Calculated properties

Task: estimate the DFT-LDA result for Al2SbAs in Cmmm (1 + 1 superlattice).
Answer: mean atomic volume 26.9 Å^3/atom

Q: What does r2SCAN+D3(BJ) give for titanium disulfide (TiS2) in P63/mmc?
A: The N(E) within ~0.4 eV of E_F is 0.384 states/eV per atom.

Task: estimate the DFT (PBEsol) result for SrCaMgH6 in P3m1 (1 + 1 superlattice).
Answer: hole effective mass (harmonic mean over directions) 0.412 m_0, shear modulus (VRH average) 41.23 GPa, E_VRH 97.38 GPa, maximum zone-centre vibrational frequency of the computational cell 1339 cm-1, Poisson's ratio (Hill) 0.181 and aggregate compressional wave velocity V_P 6.296 km s⁻¹

Q: What does r2SCAN+SOC give for Sc3TiNi2 in P4/mmm?
A: The N(E) within ~0.4 eV of E_F is 0.945 states/eV per atom.

Q: What does PET-OMAD-S (machine-learned potential) give for HfTiGe in P4/nmm?
A: The heat of formation is -0.76 eV atom⁻¹.

Q: What does MS2 give for Pd2B in Pnnm (remark: doubtful: it includes the strain energy of another functional's geometry)?
A: The heat of formation is -0.19 eV atom⁻¹.

Q: What does r2SCAN+rVV10 give for CrMoP2 in P-3m1 (1 + 1 superlattice) (remark: doubtful: it includes the strain energy of another functional's geometry)?
A: The heat of formation is -0.53 eV atom⁻¹.

Q: What does hybrid DFT (HSE06) give for rutile tin dioxide in P42/mnm?
A: The a-axis length is 4.760 Å, the c is 3.193 Å, the density is 6.920 g/cm^3, the mean NN distance is 2.060 Å and the average distance d_avg from Sn to the 6 nearest atoms is 2.062 Å.
In the lab, it shows a = 4.742, c = 3.189 Å (tetragonal, powder, XRD Rietveld refinement) and a density of 6.993 g/cm³ (cassiterite).

Q: What does DFT (r2SCAN) give for PdPt2NiSiGe in P3m1 (1 + 1 superlattice)?
A: The calculated band gap is 0.00 eV.

Task: estimate the DFT (PBEsol) result for CuHg2GaSe2S2 in Fmm2 (1 + 1 superlattice).
Answer: heat of formation -0.36 eV atom⁻¹

Task: estimate the PET-OMat-S (machine-learned potential) result for NbRu2Al in P4/mmm.
Answer: mean atomic volume 14.9 Å^3/atom
As measured, NbRu2Al (Fm-3m) has a volume of 14.43 Å³/atom (diffraction).

Task: estimate the DFT-LDA result for rock-salt indium arsenide in Fm-3m.
Answer: B_0 75 GPa
As measured, it has a bulk modulus of 40.6 GPa (6-coordinate, high-pressure phase).

Q: What does SevenNet-0 (machine-learned potential) give for Cr3Mo3Ge2 in R-3 (2 + 2 superlattice)?
A: The mean atomic volume is 13.8 Å^3/atom.

Task: estimate the DFT (r2SCAN) result for Ni3HgAl2 in P4/mmm.
Answer: mean atomic volume 12.9 Å^3/atom

Q: What does HISS give for a sheet of NiO2 (two layers, parallel, O over Ni)?
A: The calculated band gap is 3.59 eV.

Task: estimate the DFT (PBEsol) result for M-type LuTaO4 in C2/c.
Answer: electron band mass 1.52 m_0

Task: estimate the PET-OMat-S (machine-learned potential) result for HfTiInAl in P4mm.
Answer: B_0 99 GPa

Q: What does r2SCAN+SOC give for LaCuAu2 in Cmcm (remark: doubtful: it includes the strain energy of another functional's geometry)?
A: The heat of formation is -0.56 eV atom⁻¹.

Task: estimate the SevenNet-0 (machine-learned potential) result for NaCuMnTe2 in P3m1.
Answer: elastic constant C44 6.38 GPa, Poisson's ratio (Hill) 0.344, aggregate compressional wave velocity V_P 2.748 km s⁻¹, transverse wave speed c_T in a polycrystalline solid 1.339 km s⁻¹ and Debye temperature from elastic constants 151.0 K

Task: estimate the PET-OMat-S (machine-learned potential) result for Na2RhSbSe4 in P2/m (1 + 1 superlattice).
Answer: shear modulus (VRH average) 21.59 GPa, E_VRH 55.15 GPa, Poisson's ratio (Hill) 0.277, aggregate compressional wave velocity V_P 3.708 km s⁻¹, transverse wave speed c_T in a polycrystalline solid 2.059 km s⁻¹ and Debye temperature from elastic constants 237.0 K

Q: What does GAM give for SrCaPd2Ga in P2 (2 + 2 superlattice) (remark: doubtful: it includes the strain energy of another functional's geometry)?
A: The heat of formation is -0.45 eV atom⁻¹.

Q: What does DFT (PBEsol) give for Os4Ga in I4/m?
A: The heat of formation is 0.24 eV atom⁻¹.

Q: What does DFT (PBEsol) give for TiTaCo in Fmmm?
A: The heat of formation is -0.26 eV atom⁻¹.

Q: What does DFT-LDA give for Ba2MoWO8 in P2/c (2 + 2 superlattice) (remark: doubtful: it includes the strain energy of another functional's geometry)?
A: The heat of formation is -2.94 eV atom⁻¹.